compound & symmetry & system & method & remark & result & measured \\
\hline
FeIn2S4 & I-4 & -1% biaxial strain in the (110) plane & r²SCAN & - & cell volume per atom 24.1 Å3/atom & - \\
Ti$_3$VHfS$_{10}$ & P3m1 & - & r²SCAN+D3(BJ) & - & ΔH$_f$ -1.52 eV per atom & - \\
Pd$_3$Sb$_2$S$_8$ & P-3m1 & - & r²SCAN+D3(BJ) & - & calculated energy gap 1.16 eV & - \\
Mo$_2$TiSSe$_5$ & P3m1 & - & HSE & - & calculated energy gap 0.00 eV & - \\
MnCaBaO$_4$ & I4mm & - & r²SCAN & - & cell volume per atom 13.2 Å3/atom & - \\
Mg3SeTe2 & I-4m2 & - & LDA & - & calculated smallest valence-to-conduction band gap at the same k-point 1.996 eV & - \\
SnIrZrLi & F-43m & - & PET-OMat-S (machine-learned potential) & - & lowest zone-center optical phonon frequency (negative if imaginary) 145.5 cm⁻¹ & - \\
AgCuCo$_6$ & Pmm2 & at 2.5 GPa & r²SCAN & - & lattice constant a 4.099 Å; length of lattice vector b 5.157 Å; c-axis lattice parameter 4.384 Å; crystal density 9.408 g cm⁻³; mean NN distance 2.446 Å; shortest center-to-vertex distance in the Co coordination polyhedron 2.387 Å & - \\
Zn$_6$SSe$_4$Te & P3m1 & - & PBEsol+D3 & doubtful: it includes the strain energy of another functional's geometry & ΔH$_f$ -0.61 eV per atom & - \\
SnCs$_2$H$_5$F & I4mm & at the lattice parameters of Rb$_2$SnH$_5$F & r²SCAN & - & mean NN distance 2.114 Å; average of the 12 shortest interatomic distances from the Cs site 3.048 Å & - \\
Sr2ZrBiO6 & P21/c & +1.5% uniaxial strain along [010], other dimensions held & GGA-PBEsol & - & calculated energy gap 0.00 eV & - \\
Bi$_2$Ge$_2$O$_7$ & C2/m & - & LDA & - & cell volume per atom 14.1 Å3/atom & - \\
GaCo$_6$Fe$_5$ & Cmmm & - & r²SCAN & - & bulk elastic modulus 203 GPa & - \\
Cs2CuAuCl6 & I4/mmm & - & GAM & - & stiffness matrix element C13 7.42 GPa; stiffness matrix element C33 28.94 GPa; stiffness matrix element C44 5.08 GPa; ν$_{VRH}$ 0.302; longitudinal acoustic velocity (polycrystalline average) 2.414 km/s; transverse sound velocity v$_t$ of the polycrystalline aggregate 1.285 km/s & - \\
fluorite NpO$_2$ & - & - & r²SCAN & doubtful & bulk elastic modulus 213 GPa & bulk modulus 200 GPa \\
rhombohedral BiBaO$_3$ & - & - & MACE-MPA-0 (machine-learned potential) & - & cell volume per atom 17.2 Å3/atom & volume 16.58 Å³/atom (diffraction) \\
AlHgZr$_2$ & P4/mmm & - & r²SCAN & - & θ$_D$^el 285.0 K & - \\
AlCo$_3$ & P4/mmm & - & r²SCAN & - & magnetic moment 1.20 Bohr magnetons per atom & - \\
MgSr$_2$I$_6$ & C2/m & - & DSH & - & calculated energy gap 5.27 eV & - \\
Pt$_4$ScLa$_3$ & P4/mmm & - & SevenNet-0 (machine-learned potential) & - & bulk elastic modulus 98 GPa & - \\
AlGa$_2$N$_3$ & F222 & - & r²SCAN & - & calculated energy gap 2.90 eV & AlGa2N3 (alloy, P63mc): band gap 4.09 eV (film, photoluminescence peak) \\
VGaO3 & P63/mmc & - & r²SCAN & - & ΔH$_f$ -2.28 eV per atom & - \\
Co$_3$NbGe$_2$ & P6$_3$/mmc & - & SOGGA & - & cell volume per atom 12.2 Å3/atom & - \\
ZnBiPTe & R-3m & - & rev-vdW-DF2 & - & directional harmonic mean hole mass ⟨1/m$_h$*⟩⁻¹ 0.212 m_e & - \\
C7H4BrNO & P21 & at 1 GPa & evGW0@r²SCAN & - & calculated smallest valence-to-conduction band gap at the same k-point 5.294 eV & - \\
PbHg3Te4 & Amm2 & Imm2 order & r²SCAN & - & cell volume per atom 38.6 Å3/atom & - \\
SnSe & - & sheet, under an in-plane biaxial strain of +3% & r²SCAN & doubtful: it relaxed to a cell whose proportions differ from the given one's by over 8% & EA 3.30 eV & - \\
Sc4SSeTe4 & Cm & - & rVV10 & doubtful & m$_e$* 0.62 m_e & - \\
Cd4SnTe5 & I4/mmm & - & r²SCAN & - & crystal density 6.931 g cm⁻³; mean NN distance 3.033 Å; lattice constant a 4.336 Å; c-axis lattice parameter 30.75 Å; average of the 6 shortest interatomic distances from the Te site 3.069 Å & - \\
LaCrC2 & Amm2 & at 8 GPa & GGA-PBEsol & - & cell volume per atom 13.4 Å3/atom & - \\
CuLi$_7$ & Cmmm & applied [010]–[100] shear of +3% & r²SCAN & - & density of states N(E) averaged over approximately E$_F$ ± 0.2 eV 0.348 states/eV per atom; E$_{strain}$ 0.383 meV atom⁻¹; shear stress σ$_s$ 0.282 GPa & - \\
Sn$_4$AuPt$_2$ & R-3m & - & r²SCAN & - & lattice constant a 4.401 Å; c-axis lattice parameter 27.67 Å; crystal density 11.40 g cm⁻³; mean NN distance 2.753 Å & - \\